DFT results

In the lab, unstrained C2FeN2S2 (C2/m) shows an ordered moment of 4.95 μB (for Fe, 10 K, neutron powder diffraction). According to r²SCAN, C<sub>2</sub>FeN<sub>2</sub>S<sub>2</sub> (C2/m) (+1.5% [100] uniaxial strain) (remark: not the ground state) has a largest spin moment on one atom of 3.402 μB.